Calculated properties

ordered In0.25Al0.75As0.25Sb0.75 in Amm2, no. 38, Ge_Al center (next to 1 As and 3 Sb), 1 out of 12 by r²SCAN -> calculated widest band gap in the vicinity of the Fermi level 0.497 eV, calculated highest occupied to lowest unoccupied eigenvalue gap 0.000 eV
NiBiF5 in C2/c, no. 15, Fe_Ni center, 1 out of 4 by BEEF-vdW (remark: not the ground state) -> calculated widest band gap in the vicinity of the Fermi level 1.167 eV, calculated highest occupied to lowest unoccupied eigenvalue gap 0.086 eV
zinc-blende GaN in F-43m, Zr substituting for Ga, 1 in 16 by HSE (remark: doubtful: the k-mesh, or the interpolation on it, may be too coarse) -> calculated widest band gap in the vicinity of the Fermi level 2.931 eV; vs experiment: undoped GaN (zincblende, F-43m): band gap 3.3 eV (0 K)
YSc4In3N8 in P2/m, no. 10 by MS0 -> calculated widest band gap in the vicinity of the Fermi level 1.554 eV, calculated highest occupied to lowest unoccupied eigenvalue gap 1.554 eV
AcZnPO in P4/nmm by r2SCAN+D3(BJ)-ATM -> calculated widest band gap in the vicinity of the Fermi level 0.710 eV, calculated highest occupied to lowest unoccupied eigenvalue gap 0.710 eV
GaAl3Sb4 in Pm by HSE -> calculated widest band gap in the vicinity of the Fermi level 1.162 eV, calculated highest occupied to lowest unoccupied eigenvalue gap 1.162 eV
ordered Ga0.8Al0.2P0.6As0.4 in R3m, no. 160, Cd_Ga center (site 1 of 4), 1 out of 16 by DD-r2SCANH -> calculated widest band gap in the vicinity of the Fermi level 1.467 eV, calculated highest occupied to lowest unoccupied eigenvalue gap 0.000 eV
monoclinic ZnAs2 by GW (G₀W₀@r2SCAN) -> calculated widest band gap in the vicinity of the Fermi level 0.933 eV, calculated highest occupied to lowest unoccupied eigenvalue gap 0.933 eV; vs experiment: band gap 0.92 eV
CdO in Pmmn, no. 59, v_Cd[0] center (site 1 of 2), supercell of 24 atoms by PBEsol0 -> calculated widest band gap in the vicinity of the Fermi level 1.492 eV, calculated highest occupied to lowest unoccupied eigenvalue gap 1.492 eV, total spin moment m_s of the cell 2 μB, maximum spin magnetic moment on a single atom 0.809 μB; vs experiment: undoped CdO (Fm-3m): optical gap 2.5 eV (direct)
CdSb2O6 in P-31m, no. 162, H_i[0] center, supercell of 27 atoms by r²SCAN -> calculated widest band gap in the vicinity of the Fermi level 2.079 eV, calculated highest occupied to lowest unoccupied eigenvalue gap 0.000 eV; vs experiment: CdSb2O6 (P-31m): optical gap 3.48 eV (at an unstated temperature, from a diffuse-reflectance Tauc plot, on a powder)
Gd2GeO5 in P21/c, no. 14, Na_Ge center, 1 out of 4 by DD-RSH-CAM (remark: doubtful) -> calculated widest band gap in the vicinity of the Fermi level 4.362 eV
CdZnS2 in I-4m2, Al substituting for Zn, 1 in 8 by HSE -> calculated widest band gap in the vicinity of the Fermi level 2.324 eV, calculated highest occupied to lowest unoccupied eigenvalue gap 0.000 eV
Cs2HgI4 in P21, no. 4, Se_I center (site 3 of 4), 1 out of 16 by GGA-PBEsol -> calculated widest band gap in the vicinity of the Fermi level 1.103 eV, calculated highest occupied to lowest unoccupied eigenvalue gap 0.221 eV
Cs2AuMnBr6 in I4/mmm, no. 139, Au_i[0] center, supercell of 30 atoms by HSE -> calculated widest band gap in the vicinity of the Fermi level 1.525 eV, calculated highest occupied to lowest unoccupied eigenvalue gap 0.000 eV, total spin moment m_s of the cell 13 μB, maximum spin magnetic moment on a single atom 4.442 μB
alpha-Y2NCl3 by RS-DDH -> calculated widest band gap in the vicinity of the Fermi level 5.665 eV, calculated highest occupied to lowest unoccupied eigenvalue gap 5.665 eV
ordered Mg0.4Cd0.2Zn0.4O in R-3m, no. 166, H_i[0] center, supercell of 40 atoms by HSE -> calculated widest band gap in the vicinity of the Fermi level 2.762 eV, calculated highest occupied to lowest unoccupied eigenvalue gap 0.000 eV
LuCuPbSe3 in Cmcm, no. 63, Zr_Lu center, 1 out of 6 by GGA-PBEsol (remark: doubtful) -> calculated widest band gap in the vicinity of the Fermi level 0.638 eV
Ga6AlP2As5 in Cm, no. 8 by DD-RSH-CAM -> calculated widest band gap in the vicinity of the Fermi level 2.021 eV, calculated highest occupied to lowest unoccupied eigenvalue gap 2.021 eV
K4ZnAsP in R3m, Ba substituting for K (next to 3 As, 6 K and 1 P), 1 in 16 by optB88-vdW -> calculated widest band gap in the vicinity of the Fermi level 0.772 eV, calculated highest occupied to lowest unoccupied eigenvalue gap 0.000 eV
K2H2AlOF5 in Cmcm by r2SCAN+D3(BJ) (remark: doubtful: it relaxed to a cell whose proportions differ from the given one's by over 8%) -> calculated widest band gap in the vicinity of the Fermi level 7.239 eV, calculated highest occupied to lowest unoccupied eigenvalue gap 7.239 eV
CsYMnBr6 in P312, no. 149, K_Cs center, 1 out of 6 by GGA-PBEsol -> calculated widest band gap in the vicinity of the Fermi level 2.201 eV, calculated highest occupied to lowest unoccupied eigenvalue gap 2.201 eV
Ga2SiTe in I-42d, no. 122 by DD-r2SCANH+SOC -> calculated widest band gap in the vicinity of the Fermi level 1.313 eV, calculated highest occupied to lowest unoccupied eigenvalue gap 1.313 eV
orthorhombic CuGeO3 in Pmma, no. 51, Sb_Ge center, dopant: Sb, 25% by r2SCAN+D3(BJ) (remark: not the ground state) -> calculated widest band gap in the vicinity of the Fermi level 0.262 eV, calculated highest occupied to lowest unoccupied eigenvalue gap 0.000 eV; vs experiment: undoped CuGeO3 (orthorhombic chain germanate, Pmma): band gap 3.5 eV (optical absorption)
InGa6AlN8 in F-43m, neutral N interstitial, 32-atom cell by GGA-PBEsol (remark: doubtful: the moment doesn't fit the electron count, so bands are partly filled on this k-mesh) -> calculated widest band gap in the vicinity of the Fermi level 0.485 eV, calculated highest occupied to lowest unoccupied eigenvalue gap 0.000 eV